Computed values

hybrid DFT (HSE06) run on ZnSiSb2 (I-42d) finished: theoretical band gap = 1.16 eV
DFT (PBEsol) run on tetragonal CoNi2Ru (I4/mmm) (remark: doubtful: two programs disagree under PBEsol) finished: energy of mixing from CoNi3 and CoRu3 in the P4/mmm structure = 78.32 meV/atom
DFT (LDA) run on orthorhombic Cs2KRbSSe (I2_12_12_1) finished: volume = 39.7 Å³/atom
hybrid DFT (HSE06) run on orthorhombic CSiTi2 (Imm2) finished: theoretical band gap = 0.00 eV
DFT (PBEsol) run on tetragonal MgSrZn (P4/nmm) finished: density of states within about 0.2 eV of the Fermi level = 0.676 states/eV per atom
SevenNet-l3i5+D3(BJ) (machine-learned potential) run on orthorhombic Se2Si (Ibam), at 4 GPa (remark: doubtful: it relaxed to a cell whose proportions differ from the given one's by over 8%) finished: volume = 22.6 Å³/atom; vs observed: Se2Si (Ibam) at ambient pressure: volume = 28.25 Å³/atom (diffraction)
BLYP run on tetragonal Ga4Mg (I4/m) finished: energy of formation = -0.01 eV/atom
CAM-B3LYP+SOC run on tetragonal Al4AsSb3 (I-42m) finished: theoretical band gap = 4.02 eV
hybrid DFT (HSE06) run on cubic CoGaHfOs (F-43m), on the lattice of HfFeCoGa finished: theoretical band gap = 0.00 eV
WC run on rhombohedral BaCoIr2 (R3m) finished: net moment = 0.50 μB/atom
hybrid DFT (HSE06) run on rhombohedral AlGaNP (R3m), -0.5% biaxial strain in the (0001) plane finished: energy relative to the unstrained cell = 0.584 meV/atom, mean in-plane stress, positive in tension = -1.214 GPa
r2SCAN+rVV10 run on hexagonal AgAl2CuO4 (P-6m2), -3.6% biaxial strain in the (0001) plane finished: volume = 9.7 Å³/atom
r2SCAN+SOC run on Ti3W2Al (P4/mmm) finished: density of states within about 0.4 eV of the Fermi level = 0.937 states/eV per atom
DFT (r2SCAN) run on rhombohedral CaO6PbSrZr (R3) finished: theoretical band gap = 2.96 eV
r2SCAN+rVV10 run on cubic Cu4ScZn (F-43m) finished: density of states within about 0.2 eV of the Fermi level = 0.474 states/eV per atom
DFT (PBEsol) run on WMoCo2 (Cmmm) finished: density of states within about 0.2 eV of the Fermi level = 0.639 states/eV per atom, shear modulus (Hill average) = 136.2 GPa, Young's modulus (Hill average) = 354.1 GPa, Drude plasma energy (mean over directions) = 6.462 eV, resistivity times mean free path, ρλ (mean over directions) = 7.485 10⁻¹⁶ Ω m², Poisson's ratio (Hill average) = 0.300